Simulation summary

Compound, Symmetry, Case, Theory, Remark, Calculated band gap [eV], measured
GeSn₂S₃Se₃, "Cm, no. 8", -, PBE0@PBE, -, 1.87, -
BiSbSe₂Te, "R3m, no. 160", "ultrathin sheet, 1L", DFT-HSE06, -, 1.22, "bulk BiSbSe2Te (phase not stated): band gap = 0.3 eV (single crystal, approximate, bulk gap of topological insulator)"
LaRhGe3, I4mm, -, LDA+SOC, -, 0.00, "band gap = 0 eV (a metal, no gap)"
Ga₂AlAs₃, "P3m1, no. 156", -, DFT-PBEsol, -, 0.41, -
NiCu₂ (110), "Fm3̄m, no. 225", thickness t = 11.4 Å, DFT-r2SCAN, -, 0.00, -
CdSnGe₂O₇, "C2, no. 5", -, mBJ, -, 3.97, -
BN, P-6m2, "sheet, 3 layers", HSE06@PBE, -, 5.75, "BN (P-6m2): optical gap = 6.15 eV (nanostructure, 1 layer, 4 K, deep-UV reflectance contrast)"
CaCrO4, I41/amd, "(110) surface, 13.0 Å film", B3LYP, doubtful, 3.82, -